Relaxed structures from a DFT study of interstitial Cl in TiO2 (I41/amd)

They can include metastable forms and reference structures, such as a clean host or a free molecule. Learned potentials proposed many of the starting structures, and made any amorphous part.

A periodic cell (ClO48Ti24, charge -1), relaxed in r2SCAN with forces of up to 0.11 eV/Å left:
73
Lattice="0 0 9.58 -7.5551 7.5551 0 -9.4438 -1.8888 4.79" pbc="T T T"
Ti -3.786 2.852 1.225
Ti -7.536 6.644 1.214
O -5.675 2.871 1.625
O -9.45 6.633 1.622
O -7.56 2.84 3.194
O -3.799 2.797 3.202
O -11.348 6.607 3.214
O -7.542 6.611 3.217
Ti -5.66 -0.931 3.625
Ti -9.465 2.825 3.578
Ti -5.675 2.843 3.615
Ti -9.437 6.594 3.604
O -9.375 0.944 4.022
O -5.646 0.965 4.029
O -1.899 0.959 4.007
O -13.268 4.737 4.017
O -9.445 4.708 4.002
O -5.673 4.723 4.027
O -9.484 2.816 5.499
O -9.465 6.623 5.533
O -9.555 -0.919 5.622
O -5.718 -0.928 5.608
O -5.691 2.846 5.607
O -13.216 2.862 5.607
Ti -1.906 0.943 6.021
Ti -9.461 0.97 6.006
Ti -5.683 0.962 6.013
Ti -13.225 4.744 6.03
Ti -9.458 4.681 6.03
Ti -5.686 4.739 6.025
O -7.582 0.95 6.412
O -3.792 0.886 6.429
O -11.343 1.025 6.428
O -11.339 4.839 6.409
O -7.573 4.818 6.409
O -15.104 4.755 6.452
O -9.466 3.791 7.779
O -9.453 0.937 8.012
O -5.698 1.05 7.962
O -1.91 1.184 7.989
O -13.211 4.639 7.985
O -5.696 4.652 7.979
Cl -9.443 6.136 8.286
Ti -11.348 0.924 8.404
Ti -7.573 0.935 8.407
Ti -3.828 0.962 8.423
Ti -11.272 4.637 8.386
Ti -7.631 4.644 8.386
Ti -15.086 4.718 8.417
O -7.505 -0.937 8.809
O -3.86 2.857 8.837
O -11.515 2.798 8.854
O -7.424 2.807 8.855
O -11.765 6.685 8.889
O -7.107 6.682 8.901
O -11.33 0.933 10.398
O -7.601 0.938 10.399
O -3.718 0.971 10.418
O -15.094 4.73 10.4
O -11.238 4.721 10.36
O -7.663 4.73 10.363
Ti -7.558 -0.931 10.812
Ti -11.36 2.829 10.803
Ti -7.566 2.849 10.803
Ti -11.363 6.624 10.787
O -9.452 -1.04 11.23
O -5.676 -0.964 11.229
O -9.46 2.806 11.17
O -13.24 2.877 11.214
O -7.541 -0.799 12.766
O -11.362 2.805 12.785
Ti -9.41 -0.938 13.206
Ti -13.271 2.849 13.203

A periodic cell (ClO48Ti24, charge +5), relaxed in r2SCAN with forces of up to 0.22 eV/Å left:
73
Lattice="0 0 9.58 -7.5551 7.5551 0 -9.4438 -1.8888 4.79" pbc="T T T"
Ti -3.878 2.799 1.178
Ti -7.74 6.474 1.213
O -5.705 2.804 1.619
O -9.479 6.709 1.559
O -7.509 6.496 3.129
O -11.307 6.604 3.149
O -7.571 2.748 3.183
O -3.797 2.793 3.185
Ti -5.613 -0.939 3.426
Ti -9.45 2.842 3.574
Ti -5.694 2.814 3.578
Ti -9.438 6.603 3.603
O -1.812 0.954 3.951
O -9.423 4.706 3.983
O -5.661 4.688 3.998
O -9.486 0.858 4.078
O -5.64 0.875 4.058
O -13.162 4.802 4.055
O -9.437 6.625 5.536
O -13.333 2.827 5.592
O -9.346 2.867 5.594
O -5.773 2.852 5.606
Cl -7.592 -0.934 5.672
O -5.884 -0.939 5.859
Ti -1.889 0.97 5.895
O -9.233 -0.929 5.968
Ti -9.662 1.125 6.005
Ti -5.496 1.091 5.998
Ti -13.014 4.575 5.995
Ti -5.639 4.729 6.001
Ti -9.352 4.78 5.98
O -7.563 0.595 6.211
O -15.109 5.086 6.216
O -3.756 0.883 6.345
O -11.41 0.96 6.363
O -11.266 4.737 6.366
O -7.526 4.805 6.411
O -1.925 0.961 7.926
O -9.413 1.065 7.915
O -5.724 1.055 7.911
O -13.257 4.632 7.91
O -9.429 4.775 7.976
O -5.657 4.804 7.974
Ti -11.384 0.972 8.397
Ti -3.793 0.971 8.392
Ti -11.301 4.718 8.395
Ti -7.531 4.758 8.37
Ti -7.583 0.991 8.487
Ti -15.095 4.693 8.482
O -7.554 -0.934 8.723
O -11.401 6.622 8.749
O -11.332 2.845 8.781
O -7.553 2.889 8.788
O -3.803 2.862 8.775
O -7.579 6.72 8.868
O -11.378 0.957 10.349
O -3.813 0.953 10.328
O -15.094 4.733 10.348
O -7.59 0.956 10.35
O -11.314 4.734 10.352
O -7.48 4.721 10.395
Ti -7.548 -0.938 10.731
Ti -11.346 6.607 10.695
Ti -11.337 2.845 10.774
Ti -7.589 2.838 10.793
O -9.465 -0.927 11.106
O -5.653 -0.914 11.122
O -13.223 2.853 11.184
O -9.452 2.853 11.184
O -7.556 -0.951 12.631
O -11.332 2.821 12.771
Ti -9.506 -0.927 12.975
Ti -13.218 2.855 13.152
